- orthorhombic Mg₄Co₂O₇ (Cmc2₁): PBE+U cell volume per atom 10.3 Å³ per atom
- HgZnSe2 (P3m1): MACE-MPA-0+D3(BJ) (machine-learned potential) ΔHf -0.41 eV per atom
- delta-MoN (P63mc), -2% biaxial strain in the (0001) plane: DFT (LDA) cell volume per atom 9.4 Å³ per atom; vs observed: unstrained MoN (P63mc): volume 10.01 Å³/atom (diffraction)
- orthorhombic Zr₂CoNiIn (Cmmm), under biaxial strain of -1.5% in the (001) plane: PET-OMat-S (machine-learned potential) cell volume per atom 17.0 Å³ per atom